Q: What does DFT-HSE06 give for the (10-11) face of Zr6Mn7 [R-3m, no. 166] (12.5 Å thick film)?
A: The calculated VBM–CBM gap is 0.00 eV.

Q: What does DFT-HSE06 give for the Ge_P defect (site 1 of 3) in Ga6Al2N5P3 [Pm, no. 6] (1/6 substitution) (remark: doubtful: the cell isn't fully relaxed)?
A: The substitution energy is 1.94 eV.

Task: estimate the SevenNet-0 (machine-learned potential) result for Au5Ni4 [I4/mmm, no. 139] (remark: doubtful: it relaxed to a cell whose proportions differ from the given one's by over 8%).
Answer: atomic volume 14.9 Å³ per atom

In experiments on K6CdTe4 (P63mc), the band gap is 2.51 eV (powder, optical).
Q: What does DFT-r2SCAN give for K6CdTe4 [P63mc, no. 186]?
A: The calculated largest eigenvalue gap in the neighborhood of the Fermi level is 2.058 eV and the calculated energy gap between occupied and unoccupied states is 2.058 eV.

Task: estimate the DFT-PBEsol result for the neutral S_Te defect in Ge2TeS2 [Cc, no. 9] (supercell size: 30 atoms, reference: pure elements).
Answer: energy of formation -0.52 eV

Q: What does DFT-HSE06 give for the (010) surface of Rb2H2Te [C2/c] (8.9 Å film)?
A: The calculated minimum vertical band gap is 2.832 eV.

Q: What does r2SCAN+SOC give for SrCaIrAuIn4 [P1, no. 1]?
A: The calculated VBM–CBM gap is 0.00 eV.

Q: What does EAM (force field) give for Ti5Cu [Cmmm, no. 65]?
A: The bulk modulus K is 102 GPa.